First-principles data

Hf₂TiW₃ (101̄2) surface (P6₃/mmc) / r²SCAN / surface energy per unit area 2.81 J/m²
W₂₄N₄₇Cl (P1) / r²SCAN / mean atomic volume 20.4 Å³ per atom
Y₂BiO₂ (I4/mmm) / r2SCAN+D4 / mean atomic volume 20.0 Å³ per atom
Sr₂MgTeO₆ (112) surface (C2/m) / r²SCAN / surface energy per unit area 1.36 J/m²
Dy₁₂TiSi₁₁O₄₁ (110) surface (Cm) / r²SCAN / surface energy per unit area 1.47 J/m²
B2 FeCo (Pm-3m), (210) surface / r²SCAN / surface energy per unit area 2.92 J/m²
orthorhombic PdSi / r2SCAN+rVV10 / rigidity modulus 69 GPa / Young modulus 182 GPa
SrMn₃InAl₇Te₁₆ (P1) / HSE / mean atomic volume 33.6 Å³ per atom
Ca₂CoMnSi₂O₁₀ (P1̄), element: O / r²SCAN / surface V_O formation energy 0.30 eV
Mg₅TeSe₃S (R3̄m) / r²SCAN / mean atomic volume 21.0 Å³ per atom
LiCa2Si3 (P6/mmm) / GGA-PBEsol / theoretical density 2.32 g/cc / DOS(EF) 0.32 per eV per atom
HfTiNb₂C₄ (001) surface (I4̄m2) / RPA, on RPBE's structures / CO adsorption energy E_ads calculated within the random-phase approximation (RPA) -0.63 eV
Li₄Ir₇As₆ (Im3̄m) / r²SCAN / formation energy from the elements -0.51 eV atom⁻¹
LiSr2SiF (Pmma) / HSEsol / net magnetization 0.00 μB/atom
KLa₃Te₄ (100) surface (I4/mmm) / r2SCAN+rVV10 / WF 2.67 eV
Na₂Si₂O₅ (P2/c) / r2SCAN+rVV10 / mean atomic volume 13.9 Å³ per atom; vs lab value: Na2Si2O5 (P21/c): volume 12.80 Å³/atom (diffraction)